K4P21I (Cmcm): theory against experiment

### Volume
| source | value | notes |
|---|---|---|
| expt. | 26.26 Å³/atom | diffraction |
| r2SCAN+rVV10 | 26.1 Å³/atom | calculated |